Computed values

Task: estimate the hybrid DFT (HSE06) result for Ba2TeO5 in Pnma.
Answer: calculated least direct gap 3.66 eV

Q: What does DFT (r2SCAN) give for Ba2IrO5 in Pnma?
A: The net magnetic moment is 0.00 μB/atom.

Q: What does DFT (r2SCAN) give for CaNiGa in P6_3/mmc?
A: The formation energy is -0.36 eV/atom.

Q: What does r²SCAN+D4 give for GeSi4Br2 in P-3m1?
A: The bulk modulus is 39 GPa.

Task: estimate the DD-r²SCANH with spin-orbit coupling result for wurtzite-derived CdGeN2.
Answer: excess of the least direct gap over the band gap by DD-r2SCANH 0.00 eV

Q: What does DFT (r2SCAN) give for V_Te^0 in sulvanite-type Cu3TaTe4?
A: The change of the net moment by a vacancy is 0.00 μB.

Task: estimate the r²SCAN+rVV10 result for V_Te^0 in Ca7Cd4Sb4Te5 in R-3m.
Answer: change of the net moment by a vacancy 0.00 μB

Q: What does r²SCAN+rVV10 give for TlAl3(BO3)4 in R32?
A: The formation energy is -2.71 eV/atom.

Task: estimate the DFT (r2SCAN) result for NaCaSnSbO6 in R-3.
Answer: bulk modulus 101 GPa

Q: What does DFT (r2SCAN) give for wurtzite GaP in P6_3mc?
A: The formation energy is -0.52 eV/atom.
As measured, GaP (F-43m) has a formation enthalpy of -103 kJ/mol (from red phosphorus, at 298 K, by solution calorimetry in liquid tin).

Q: What does DFT (r2SCAN) give for Heusler HoPd2Sn?
A: The shear modulus is 27 GPa and the Young's modulus is 75 GPa.

Task: estimate the DFT (r2SCAN) result for the (310) surface of Y3As5O12 in I-43m (remark: may be polar).
Answer: surface energy 0.72 J/m2

Q: What does DFT (r2SCAN) give for the (111) surface of CsCl-type MgPd in Pm-3m?
A: The work function is 4.01 eV.

Task: estimate the DFT (r2SCAN) result for the (001) In23SnGeBi23 surface in Pm (slab: large).
Answer: adsorption energy of H by r2SCAN 0.46 eV, adsorption energy of Cl by r2SCAN -0.29 eV and adsorption energy of H less that of Cl by r2SCAN 0.75 eV

Q: What does r²SCAN+U give for α-Cs2MoO4 in Pnma?
A: The shear modulus is 7 GPa and the Young's modulus is 20 GPa.

Q: What does DFT (r2SCAN) give for CsMn6Ge2 in P4/mmm (remark: the magnetic order is undecided)?
A: The net magnetic moment is 0.00 μB/atom.

Q: What does r²SCAN+rVV10 give for the (010) Ag2CdSnSe2S2 surface in Pc?
A: The ionization energy is 5.95 eV.

Q: What does DFT (r2SCAN) give for Cu2FeGaO4 in P2/m?
A: The bulk modulus is 168 GPa.

Q: What does DFT (r2SCAN) give for Ga2Mo6N9 in P-62m?
A: The shear modulus is 83 GPa and the Young's modulus is 214 GPa.

Task: estimate the DFT (r2SCAN) result for CsTa14W2Si16N40 in Amm2 (remark: the magnetic order is undecided).
Answer: net magnetic moment 0.03 μB/atom

Q: What does DFT (r2SCAN) give for La4Mn3O12 in C2/m?
A: The density is 6.69 g/cm³, the energy above competing phases is -25 meV/atom and the cohesive energy is 6.15 eV/atom.

Q: What does hybrid DFT (HSE06) give for BeSiP2 in Pna2_1?
A: The calculated least direct gap is 2.06 eV.

Q: What does hybrid DFT (HSE06) give for Cu2ZnSiTe3S in Cm?
A: The calculated band gap is 1.11 eV.

Task: estimate the r²SCAN+rVV10 result for Pr3CBr5 in C2/m.
Answer: volume 30.1 Å³/atom

Q: What does r²SCAN+rVV10 give for the (12-30) hexagonal LaBr3 surface?
A: The surface energy is 0.25 J/m2.

Q: What does hybrid DFT (HSE06) give for CaHfO3 in P4_2mc?
A: The calculated band gap is 5.99 eV.

Q: What does r²SCAN+rVV10 give for In2AlAs3 in C222_1?
A: The calculated least direct gap is 0.92 eV.

Q: What does r²SCAN+U give for Sr8Ti7O20(O2)2 in P2_1/c?
A: The volume is 12.2 Å³/atom.

Task: estimate the DD-RSH-CAM with spin-orbit coupling result for PbLa7GaAl7O24 in R3.
Answer: calculated band gap 2.42 eV

Q: What does DFT (r2SCAN) give for Zr9N10 in P6_3/mmc?
A: The density is 6.87 g/cm³, the energy above competing phases is 56 meV/atom, the cohesive energy is 7.06 eV/atom and the states at Fermi level is 0.09 per eV per atom.

Q: What does r²SCAN+rVV10 give for the (001) surface of SrPbTe2 in P4/mmm?
A: The surface energy is 0.40 J/m2.

Q: What does DFT (r2SCAN) give for LiTaO2 in P6_3/mmc?
A: The shear modulus is 118 GPa and the Young's modulus is 290 GPa.